{"compound": "L10 FePt", "space_group": "P4/mmm", "system": "+0.5% biaxial strain in the (001) plane", "lab value": "unstrained FePt (P4/mmm): net moment 1.7 μB/atom", "method": "LDA (VWN)", "net magnetic moment μ [μB per atom]": 1.6}
{"compound": "LaFeO3", "space_group": "R-3c", "system": "started as R-3c", "lab value": "LaFeO3 (orthorhombic perovskite, Pnma): saturation moment per atom 0.0088 μB (single crystal, in a saturating field, weak ferromagnetic moment of canted antiferromagnet, bulk)", "method": "PBE", "net magnetic moment μ [μB per atom]": 0.6}
{"compound": "rock-salt nickel oxide", "method": "LDA", "remark": "not the ground state", "net magnetic moment μ [μB per atom]": 0.0}
{"compound": "RbFe2S3", "space_group": "Cmcm", "system": "+1.6% uniaxial strain along [100]", "method": "PBEsol", "net magnetic moment μ [μB per atom]": 0.2}
{"compound": "Re3Mn3In2C2", "space_group": "Pmmm", "method": "WC", "remark": "not the ground state", "net magnetic moment μ [μB per atom]": 0.7}
{"compound": "FeNiPt", "space_group": "P3m1", "system": "-0.5% biaxial strain parallel to (0001)", "method": "PBE", "net magnetic moment μ [μB per atom]": 1.2}
{"compound": "BiMnPb", "space_group": "Fddd", "method": "PBE", "net magnetic moment μ [μB per atom]": 1.1}
{"compound": "CdCoF₄", "space_group": "Cmmm", "method": "vdW-DF-cx", "net magnetic moment μ [μB per atom]": 0.5}
{"compound": "NaHMn2O5", "space_group": "Cm", "method": "HSEsol", "remark": "not the ground state", "net magnetic moment μ [μB per atom]": 0.7}
{"compound": "NdPd₂Si₂", "space_group": "I4/mmm", "method": "r²SCAN", "net magnetic moment μ [μB per atom]": 0.7}
{"compound": "CoMnPt₆", "space_group": "P4mm", "system": "+1.5% [100] uniaxial strain", "method": "PBEsol", "net magnetic moment μ [μB per atom]": 0.0}
{"compound": "As₂LaLiV", "space_group": "Pmmm", "system": "+2.4% biaxial strain parallel to (100)", "method": "rSCAN", "net magnetic moment μ [μB per atom]": 0.5}
{"compound": "MnTe2", "space_group": "Pa-3", "method": "PBEsol", "net magnetic moment μ [μB per atom]": 1.1}
{"compound": "CrLiS₂", "space_group": "P-3m1", "method": "HSEsol", "remark": "not the ground state", "net magnetic moment μ [μB per atom]": 0.8}
{"compound": "Co5Ge2Si3", "space_group": "P4/mmm", "method": "PBE", "net magnetic moment μ [μB per atom]": 0.3}
{"compound": "CrMoN₂", "space_group": "P-6m2", "method": "rSCAN", "remark": "not the ground state", "net magnetic moment μ [μB per atom]": 0.4}
{"compound": "Fe₃Te₃Tl", "space_group": "P6₃/m", "method": "LDA", "net magnetic moment μ [μB per atom]": 0.9}
{"compound": "Ba₂O₆RuTi", "space_group": "P4/mmm", "method": "PBEsol", "net magnetic moment μ [μB per atom]": 0.1}
{"compound": "Br₂CoPd₅", "system": "two-dimensional crystal, in the CoPd₅I₂ lattice", "method": "PBE", "net magnetic moment μ [μB per atom]": 0.5}
{"compound": "Ca3Mn2O7", "space_group": "Cmcm", "system": "-3.6% uniaxial strain along [001], other dimensions held", "method": "PBE", "net magnetic moment μ [μB per atom]": 0.5}
{"compound": "Co₄MgPb", "space_group": "P-6m2", "system": "under 10 GPa", "method": "SCAN", "net magnetic moment μ [μB per atom]": 1.1}
{"compound": "cobalt(II) bromide", "space_group": "P-3m1", "method": "LDA", "net magnetic moment μ [μB per atom]": 1.0}
{"compound": "B2 CoFe", "space_group": "Pm-3m", "lab value": "saturation moment per atom 2.35 μB (CuZn type, 0 K, ordered state)", "method": "rSCAN", "net magnetic moment μ [μB per atom]": 2.4}
{"compound": "F₆NiPt", "space_group": "R-3", "lab value": "saturation moment per atom 0.136 μB (LiSbF6 type, 4.2 K, magnetization vs 1/H)", "method": "PBEsol", "net magnetic moment μ [μB per atom]": 0.2}